Computed values

## Hf3Zr3GeSi2 [P-62m, #189], biaxially strained by +1% in the (11-20) plane
mBEEF results
density of states within about 0.2 eV of the Fermi level: 0.571 states/eV per atom

## MgCd2HgSTe3 [Pm, #6]
PET-OMat-S (machine-learned potential) results
remark: without LO-TO splitting
highest zone-center phonon frequency: 300 cm⁻¹

## yellow mercury diiodide [Cmc2_1, #36]
rev-vdW-DF2 results
calculated smallest direct gap: 1.915 eV
expt.: HgI2 (P42/nmc): band gap 2.13 eV

## WIr3Co2 [C2/m, #12], under uniaxial strain of -2.25% in the [001] direction
r2SCAN results
net magnetic moment: 0.58 μB per atom

## Zr4MnPdP2 [Pm]
PBEsol results
formation energy: -0.92 eV per atom

## TaNbSe5 [C2/m, #12]
PBEsol results
formation energy: -0.38 eV per atom

## GeAsSe [Pnna, #52], under uniaxial strain of +4.5% in the [100] direction
r²SCAN+D3(BJ) results
volume: 25.9 Å³ per atom
expt.: unstrained GeAsSe (Pnna): volume 24.94 Å³/atom (diffraction)

## Ba2PtPdGe4 [Amm2, #38]
r2SCAN results
formation energy: -0.71 eV per atom

## CrCu3 [Pmmn, #59], biaxially strained by +2% in the (001) plane
PBEsol results
longest distance from Cu to its first shell of neighbours: 2.700 Å
strain normal to the (001) plane: -1.750 %

## In2Ga3Al3Sb8 [P3m1, #156]
PET-OMat-S (machine-learned potential) results
remark: without LO-TO splitting
highest zone-center phonon frequency: 304 cm⁻¹

## MnPd3PtNi3 [P-4m2, #115]
r2SCAN results
remark: doubtful
net magnetic moment: 0.91 μB per atom

## ordered Sn0.5Si0.5P [I-42d, #122]
MS1 results
density of states within about 0.2 eV of the Fermi level: 0.084 states/eV per atom

## ordered Sn1.5Si1.5N4 [C2, #5]
revPBE0 results
calculated band gap: 3.53 eV

## silicon(IV) selenide [Pa-3, #205]
r²SCAN+D3(BJ) results
density of states within about 0.4 eV of the Fermi level: 0.344 states/eV per atom
energy relative to the P21/c structure: 488.5 meV/atom

## Be4CdSe2Te3 [R3m, #160]
PBEsol results
formation energy: -0.45 eV per atom

## MoW5Ir4Ni2 [Cm, #8], biaxially strained by +2.4% in the (001) plane
r2SCAN results
remark: doubtful
energy relative to the unstrained cell: 20.20 meV/atom